Calculated properties

DFT-PBEsol predicts that GeSi5C5Sn (P3m1, trigonal) (at 10 GPa) has a lowest zone-centre optic mode frequency (negative when imaginary) of 57.93 cm^-1.
B3LYP predicts that In2Al3P3Sb2 (R3m, rhombohedral) has a computed energy band gap of 0.83 eV.
MACE-MPA-0 (machine-learned potential) gives InAl7N5As2P (Pm) a volume per atom of 15.0 Å^3/atom.
GW (G0W0@PBEsol) gives B2 YAl a density of electronic states g(E) within roughly 0.2 eV on either side of the Fermi level of 0.360 states/eV per atom and a mean Fermi velocity ⟨vF⟩ of 6.224 10⁵ m/s.
DFT-PBEsol predicts that layered perovskite Rb2MgF4 has a lowest zone-centre optic mode frequency (negative when imaginary) of 79.64 cm^-1, an average electronic part of the relative permittivity of 2.180, a n_avg (long-wavelength limit, mean over directions) of 1.476 and a ne − no of -0.006.
TPSS gives CaInPd2 intermetallic (P4/mmm, tetragonal) a computed energy band gap of 0.00 eV.
Experimentally, N2 (Pa-3) has an optical gap of 8.5 eV (film, 6 K, VUV absorption). r2SCAN+rVV10 gives α-nitrogen (N) a computed Eg (direct) of 7.676 eV.
DFT-r2SCAN gives Na4Zn intermetallic (I4/mmm, tetragonal) a shear modulus (VRH average) of 3.54 GPa, a polycrystalline Young's modulus (Hill) of 9.52 GPa, an elastic stiffness c11 of 12.45 GPa, an elastic stiffness c12 of 8.96 GPa, an elastic stiffness c13 of 9.41 GPa and an elastic stiffness c33 of 11.52 GPa.
MS0 gives SnGeSi2O8 (Immm, orthorhombic) a CBM effective mass of 0.31 mₑ.
DFT-r2SCAN predicts that Ga2AlNP2 (Imm2) (at 4 GPa) has a computed Eg (direct) of 0.794 eV.
SevenNet-0 (machine-learned potential) predicts that Ga3AlN3As (Pm, monoclinic) (+2.4% biaxial strain in the (001) plane, other dimensions held) has a lowest zone-centre optic mode frequency (negative when imaginary) of 72.93 cm^-1.
B3LYP gives ordered In0.75Ga0.25N (I-42m, tetragonal) (+2% biaxial strain in the (001) plane) a computed Eg (direct) of 1.173 eV.
mBJ predicts that perovskite KZnF3 (Pm-3m) has a CBM effective mass of 0.57 mₑ.
SOGGA gives ScAgAl intermetallic (Amm2, orthorhombic) a computed energy band gap of 0.00 eV.
HSEsol predicts that ordered Rb1.5K0.5S (P-4m2, tetragonal) has a computed Eg (direct) of 2.897 eV.
DFT-r2SCAN gives ZrRh2Ni intermetallic (P4/mmm, tetragonal) a density of electronic states g(E) within roughly 0.2 eV on either side of the Fermi level of 1.018 states/eV per atom and a mean Fermi velocity ⟨vF⟩ of 3.227 10⁵ m/s.
DFT-r2SCAN predicts that YAlSi (yttrium aluminum silicide) (P4/nmm, tetragonal) has a (ρλ)_c of 16.23 10⁻¹⁶ Ω m².
DFT-r2SCAN gives In2PbICl5 (P1, triclinic) (remark: doubtful) a hole effective mass (harmonic mean over directions) of 1.843 mₑ.
Measurements on LiNb3O8 (P21/c) find a static permittivity of 34. DFT-PBEsol predicts that LiNb3O8 (lithium triniobate) (C2/c, monoclinic) has a low-frequency dielectric constant of 31.6.
DFT-PBEsol predicts that SrThI6 (R-3) (remark: doubtful) has a hole effective mass (harmonic mean over directions) of 1.188 mₑ.
r2SCANh predicts that GdSiO (C2/m, monoclinic) (+2% uniaxial strain along [11-20]) (remark: doubtful: the k-points may have missed a band edge, or a crossing of bands) has a computed energy band gap of 1.15 eV.
DFT-HSE06 predicts that Ba2La2O2Se3 (C2/m, monoclinic) has a CBM effective mass of 0.61 mₑ.
PET-OMat-S (machine-learned potential) gives Ir2PdAl3 intermetallic (P4/mmm, tetragonal) a shear modulus (VRH average) of 87.00 GPa, a polycrystalline Young's modulus (Hill) of 226.6 GPa, an elastic stiffness c11 of 342.5 GPa, an elastic stiffness c12 of 107.0 GPa, an elastic stiffness c13 of 155.0 GPa and an elastic stiffness c33 of 221.5 GPa.
DFT-r2SCAN predicts that InAl3Sb2P2 (P3m1) has a lowest zone-centre optic mode frequency (negative when imaginary) of 42.63 cm^-1.
DFT-r2SCAN predicts that FePb intermetallic (P6/mmm, hexagonal) has a density of electronic states g(E) within roughly 0.2 eV on either side of the Fermi level of 0.555 states/eV per atom, a spin polarization ratio near the Fermi energy of -23.83 % and a maximum local spin moment of 2.877 μ_B.
DFT-PBEsol predicts that La3AlO (lanthanum aluminum oxide) (Pm-3m, cubic) (+2.25% shear strain between [110] and [001]) has a density of electronic states g(E) within roughly 0.2 eV on either side of the Fermi level of 0.627 states/eV per atom, a strain energy Es of 1.220 meV per atom and a shear component of the stress tensor of 0.755 GPa.
DFT-r2SCAN gives LaCoPt2Al2 (Cccm) a Debye temperature from elastic constants of 347.6 K.
DFT-HSE06 predicts that Ti3CrN4 (Pm-3m) has a formation energy of -1.55 eV/atom.
rVV10 predicts that Ta2Sn2S7Se (P3m1, trigonal) (+1.5% uniaxial strain along [11-20]) has a density of electronic states g(E) within roughly 0.4 eV on either side of the Fermi level of 0.357 states/eV per atom, a strain energy Es of 1.761 meV per atom and a σ (uniaxial, tension positive) of 1.673 GPa.
DFT-r2SCAN predicts that K2TeO4 (dipotassium tellurate) (I4/mmm, tetragonal) has a lowest zone-centre optic mode frequency (negative when imaginary) of 136.9 cm^-1, an average electronic part of the relative permittivity of 3.265, a n_avg (long-wavelength limit, mean over directions) of 1.807 and a ne − no of -0.130.
DFT-HSE06 gives Hf3GeSn2 (P3m1, trigonal) a density of electronic states g(E) within roughly 0.2 eV on either side of the Fermi level of 0.488 states/eV per atom.
DFT-HSE06 gives NiPdZn2As2 (P-4m2) (-1.5% uniaxial strain along [100]) a density of electronic states g(E) within roughly 0.2 eV on either side of the Fermi level of 0.224 states/eV per atom, a strain energy Es of 0.759 meV per atom and a σ (uniaxial, tension positive) of -0.938 GPa.